First-principles data

DFT-r2SCAN gives Ti4CAs2P in P-3m1 an average interband contribution to Im(ε) in the 800–2500 nm range of 29.
DFT-r2SCAN predicts that AgRhF4 in C2/c has an elastic stiffness C46 of -5.5 GPa.
r2SCAN+U gives K2UBr5 in Pnma a normalized first moment of the occupied Br 4p projected density of states about the VBM of -3.18 eV.
DFT-r2SCAN predicts that Y12Ni5In in Immm has a L* (CIELAB colour) of 78, a color coordinate a* of 0.00, a CIELAB yellow-blue coordinate b* of 2 and a chroma (C*ab) of 2.
r2SCAN+U predicts that KMgNiAtO6 in P312 has a conduction-band effective mass of 1.10 m_0.
DFT-r2SCAN predicts that Ni2PtZn in I4/mmm has a L* (CIELAB colour) of 85, a color coordinate a* of -1, a CIELAB yellow-blue coordinate b* of 5 and a chroma (C*ab) of 5.
r2SCAN+rVV10 shifted to the HSE06 gap gives Tl5US5 in C2/m a 589 nm refractive index along an indicatrix axis inclined at 20° to a of 3.16, a refractive index at 589 nm nearly normal to the ac plane of 3.17 and a principal refractive index at 589 nm (axis inclined 44° to c) of 3.37.
r2SCAN+rVV10 predicts that C11H11BrN2O2 in P21 has a cell volume per atom of 10 Å³ per atom.
DFT-r2SCAN gives In2SiClF5 in I4mm a splitting of the top two valence bands of 0.00 eV.
DFT-r2SCAN gives Ti2W2Mn in I4/mmm a Vzz(Ti) of 0.35 ×10²¹ V/m², an electric field gradient asymmetry η at the titanium nucleus of 0.00, a magnitude of e²qQ/h at the Ti site of 2.11 MHz, a highest ν_NQR(Ti) of 0.453 MHz, a Vzz(W) of 3.07 ×10²¹ V/m² and an electric field gradient asymmetry η at the tungsten nucleus of 0.00.
DFT-r2SCAN gives CaAu2ZnGa in I-4m2 a DOS at the Fermi level of 0.45 per eV per atom.
r2SCAN + SOC predicts that HfZrFeRu in F-43m has a MAE density of 0.46 MJ/m³ and a magnetocrystalline anisotropy energy of 0.19 meV per magnetic atom.
r2SCAN+rVV10 predicts that C18H10S2 in P21/c has a number of electrons in occupied 2p states per C atom of 3.1, a number of electrons in occupied 1s states per H atom of 0.7, a normalized first moment of the occupied H 1s projected density of states about the VBM of -6.70 eV, a number of electrons in occupied 3p states per S atom of 3.9 and a normalized first moment of the occupied S 3p projected density of states about the VBM of -4.09 eV.
DFT-r2SCAN gives Ba2Pt4AgIn3 in P-4m2 a first-neighbor distance r(Pt–In) of 2.67 Å, a first-neighbor distance r(Pt–Ag) of 2.77 Å and a first-neighbor distance r(Ba–Pt) of 3.56 Å.
DFT-r2SCAN predicts that Pd7GaAs2Te2 in I4/mmm has a magnitude of e²qQ/h at the As site of 71.5 MHz, a highest ν_NQR(As) of 35.8 MHz, a Vzz(Te) of -15.3 ×10²¹ V/m² and an electric field gradient asymmetry η at the tellurium nucleus of 0.00.
DFT-r2SCAN predicts that Zr4NiSi in P4/mcc has a number of electrons in occupied 4d states per Zr atom of 3.1, a centre of gravity of the occupied Zr 4d states with respect to the Fermi energy of -1.56 eV, a number of electrons in occupied 3d states per Ni atom of 8.8, a centre of gravity of the occupied Ni 3d states with respect to the Fermi energy of -2.35 eV, a number of electrons in occupied 3p states per Si atom of 3.0 and a centre of gravity of the occupied Si 3p states with respect to the Fermi energy of -2.96 eV.
r2SCAN+rVV10 predicts that Zr3SbSe8 in R-3m has an unscreened Drude ħω_p of 1.80 eV, a lowest of the three principal unscreened plasma energies of 0.44 eV, a lowest plasmon excitation energy of 18.40 eV, an onset of interband transitions of 0.43 eV, a solar absorptance αs (opaque) of 67 % and a light transmittance τv of a 10 nm layer of 41 %.
DFT-r2SCAN predicts that TbAu2Al2 in P4/nmm has a DOS at the Fermi level of 0.40 per eV per atom.
DFT-r2SCAN gives Sr2UTiS6 in C2/m a D(EF) with spin-orbit interaction of 0.25 per eV per atom.
DFT-r2SCAN predicts that YIn(PO4)2 in I-4m2 has a number of electrons in occupied 3p states per P atom of 1.0, a normalized first moment of the occupied P 3p projected density of states about the VBM of -4.97 eV, a number of electrons in occupied 2p states per O atom of 5.0 and a normalized first moment of the occupied O 2p projected density of states about the VBM of -2.62 eV.
DFT-r2SCAN gives BaRh3Ge2 in Imma a R(450 nm) of 48 %, a R(550 nm) of 51 %, a R(633 nm) of 52 % and a R(650 nm) of 52 %.
r2SCAN+U+rVV10 gives K3Cr2Cl9 in P6_3/m a largest local spin moment inside an integration sphere of 2.67 μB and an energy by which the best altermagnetic configuration is favored over the best non-altermagnetic one of -2.1 meV per magnetic atom.
In experiments on CaLaFe2O6 (P-1), the volume is 12.11 Å³/atom (diffraction). r2SCAN+U predicts that CaLaFe2O6 in P2_1/m has a cell volume per atom of 12 Å³ per atom.
DFT-r2SCAN predicts that CaYSn2 in Pmc2_1 has a R(450 nm) of 47 %, a R(550 nm) of 44 %, a R(633 nm) of 43 % and a R(650 nm) of 43 %.